triclinic C₁₆H₂₃N₃O₆ (P1) by r²SCAN+rVV10 -> enthalpy of formation -0.32 eV/atom
C30H39N3O7 (P1) by HSE06 -> computed E_gap 5.40 eV
monoclinic Ga1 Ge3 Ni4 (Cm) by r²SCAN -> bare conduction-electron plasma energy E_p 4.97 eV, lowest principal unscreened plasma frequency 3.74 eV, first (lowest) plasmon energy 17.88 eV, Q_LSP (−ε′/ε″) at 633 nm 0.05, solar absorptivity of the opaque material 42 %, daylight transmission at 10 nm thickness 29 %
tetragonal Al5 Nb1 Ti2 (I4/mmm) by r²SCAN -> closest Ti–Al contact distance 2.75 Å, closest Nb–Al contact distance 2.78 Å
Ca2Pt4Ga3Ge (P-4m2) by r²SCAN -> mean Bader effective charge Q_B of Ca 1.46 e, mean Bader effective charge Q_B of Pt -1.19 e, mean Bader effective charge Q_B of Ga 0.51 e, mean Bader effective charge Q_B of Ge 0.32 e
orthorhombic Ag3 La3 Zn8 (Immm) by r²SCAN -> first-neighbor distance r(Zn–Zn) 2.53 Å, closest Ag–Zn contact distance 2.65 Å, closest La–Zn contact distance 3.13 Å
tetragonal Co1 Ru1 Sc4 (P4/mmm) by r²SCAN -> enthalpy of formation -0.36 eV/atom
tetragonal Al2 Ga1 Zn1 (P4/mmm) by r²SCAN -> closest Zn–Al contact distance 2.76 Å, closest Ga–Al contact distance 2.85 Å
tetragonal Co1 Ir1 Si1 (P4/nmm) by r²SCAN -> mean Bader effective charge Q_B of Co -0.02 e, mean Bader effective charge Q_B of Ir -0.86 e, mean Bader effective charge Q_B of Si 0.88 e
trigonal Br6 K1 Np1 Sr1 (P3̄1c) by r²SCAN+rVV10 -> n-type DOS effective mass 22 m₀, electron effective density of states (Nc) at 300 K 2.5e+21 cm^-3, spacing of the two lowest conduction bands in the spin channel of the CBM 0.00 eV, hole density-of-states effective mass 16 m₀, effective density of states in the valence band at 300 K 1.6e+21 cm^-3, separation of the two highest valence bands in the VBM spin channel 0.00 eV
orthorhombic Gd1 In2 La1 Ni4 (Pmm2) by r²SCAN -> Gd 4f orbital occupancy per atom 7.1, occupied Gd 4f band center relative to the Fermi level -5.22 eV, Ni 3d orbital occupancy per atom 8.9, occupied Ni 3d band center relative to the Fermi level -1.82 eV, In 5s orbital occupancy per atom 1.2, occupied In 5s band center relative to the Fermi level -5.99 eV
monoclinic Gd1 I3 O9 (P2₁/c) by r²SCAN -> closest I–O contact distance 1.81 Å, closest Gd–O contact distance 2.34 Å
orthorhombic Ag3 Au8 Sr3 (Immm) by r²SCAN -> mean Bader basin volume V_Bader of Sr 18.5 Å³, mean Bader basin volume V_Bader of Ag 19.4 Å³, mean Bader basin volume V_Bader of Au 25.0 Å³
tetragonal Au1 Ge3 Pt4 Y2 (P4̄m2) by r²SCAN -> Y 4d partial density of states at the Fermi level per eV per Y atom 0.68, Pt 5d partial density of states at the Fermi level per eV per Pt atom 0.42, Au 5d partial density of states at the Fermi level per eV per Au atom 0.14, Ge 4s partial density of states at the Fermi level per eV per Ge atom 0.029, Ge 4p partial density of states at the Fermi level per eV per Ge atom 0.55
RaBiO3 (C2/m) by r²SCAN shifted to the HSE06 gap -> computed absorption onset relative to the band gap 1.25 eV, threshold energy for direct absorption of 10 per micrometer 1.71 eV, absorption coefficient at 589 nm from direct transitions 47 per μm, ideal solar cell efficiency η (thickness L = 0.5 μm, direct absorption) 3.7 %
monoclinic Cr2 Ga1 V6 (C2/m) by r²SCAN -> slope of ln(magnetic moment) vs. ln(volume) 5.51, K 122 GPa
cubic Al1 Co1 Ru1 Sc1 (F4̄3m) by r²SCAN -> Al 3p orbital occupancy per atom 2.3, occupied Al 3p band center relative to the Fermi level -2.94 eV
monoclinic Ba2 Ca1 O6 U1 (P2₁/c) by r²SCAN -> mean Bader effective charge Q_B of Ba 1.59 e, mean Bader effective charge Q_B of Ca 1.58 e, mean Bader effective charge Q_B of U 2.92 e, mean Bader effective charge Q_B of O -1.28 e
hexagonal Au3 Bi1 (P6₃/mmc) by r²SCAN -> Au 5d orbital occupancy per atom 9.7, occupied Au 5d band center relative to the Fermi level -4.29 eV, Bi 6s orbital occupancy per atom 2.0, occupied Bi 6s band center relative to the Fermi level -11.02 eV, Bi 6p orbital occupancy per atom 3.2, occupied Bi 6p band center relative to the Fermi level -3.74 eV
3R-CuInO₂ by r²SCAN -> effective mass of electrons in the (001) plane 0.48 m₀, electron effective mass along the c axis 0.58 m₀
cubic Al2 Dy3 Ni6 (Im3̄m) by r²SCAN -> V/N 15.8 Å³/atom [experiment: volume 16.12 Å³/atom (diffraction)]
rhombohedral Pa1 Pu2 Zn6 (R3̄m) by r²SCAN -> volume magnetization μ_0M 0.87 T, spin polarization at E_F 9 %
orthorhombic Ca1 F6 Hf1 (Cmme) by r²SCAN -> effective electron mass in the b direction 4.6 m₀, electron mass parallel to the a-axis 9.3 m₀, electron effective mass along the c axis 45 m₀
rhombohedral Al7 Cu2 Sc3 (R3̄m) by r²SCAN -> V/N 16.8 Å³/atom
cubic Fe1 Se1 Sn3 (Pm3̄m) by r²SCAN -> principal component of the electric field gradient at the iron site 0.00 ×10²¹ V/m², principal component of the electric field gradient at the tin site -59.3 ×10²¹ V/m², electric field gradient asymmetry η at the tin nucleus 0.00, principal component of the electric field gradient at the selenium site 0.00 ×10²¹ V/m²
monoclinic Cs4 F7 Y1 (C2/m) by r²SCAN -> effective electron mass in the b direction 0.49 m₀, electron effective mass at 11° from the normal to the ab plane 0.61 m₀, electron effective mass at 11° from the a axis 0.71 m₀
tetragonal Al1 Ge1 Pt6 (P4/mmm) by r²SCAN -> size of the Ge NMR quadrupolar coupling C_Q 4.14 MHz, maximum germanium nuclear quadrupole resonance (NQR) frequency 0.689 MHz
monoclinic Ca1 O6 Pu1 Sr2 (P2₁/c) by r²SCAN+U -> volume magnetization μ_0M 0.16 T
tetragonal Co3 Ga2 Mg1 (P4/mmm) by r²SCAN -> plasma frequency 3.38 eV, rms electron group velocity at E_F 3.85 ×10⁵ m/s, figure of merit ρ_0λ 17.5 ×10⁻¹⁶ Ω m², ω_p,min 2.99 eV, ω_p,max 3.56 eV, resistivity scaling figure of merit ρλ for the best axis 16.1 ×10⁻¹⁶ Ω m²
CuIn3P2Te2 (P-4m2) by r²SCAN+rVV10 -> mean energy of the filled phosphorus 3p states measured from the valence band edge -3.44 eV, Te 5s orbital occupancy per atom 1.7, mean energy of the filled tellurium 5s states measured from the valence band edge -11.62 eV, Te 5p orbital occupancy per atom 4.5, mean energy of the filled tellurium 5p states measured from the valence band edge -3.15 eV
tetragonal Ga4 Ir1 Pd3 Sr2 (P4̄m2) by r²SCAN -> Sr 4d partial density of states at the Fermi level per eV per Sr atom 0.38, Ir 5d partial density of states at the Fermi level per eV per Ir atom 0.36, Pd 4d partial density of states at the Fermi level per eV per Pd atom 0.19, Ga 4s partial density of states at the Fermi level per eV per Ga atom 0.061, Ga 4p partial density of states at the Fermi level per eV per Ga atom 0.46
tetragonal B1 Ca1 Co2 P1 (I4mm) by r²SCAN (remark: metallic, and in good metals electrons carry most of the heat) -> Wiedemann–Franz estimate of κ_e at T = 300 K 43 W/mK, Pugh's ductility index (B/G) 1.31, P-wave velocity V_P 6.54 km s⁻¹, transverse elastic wave velocity v_t 4.03 km s⁻¹, mean sound velocity v_m 4.44 km s⁻¹, T_Debye 556 K, minimum lattice thermal conductivity κ_min 1.4 W/mK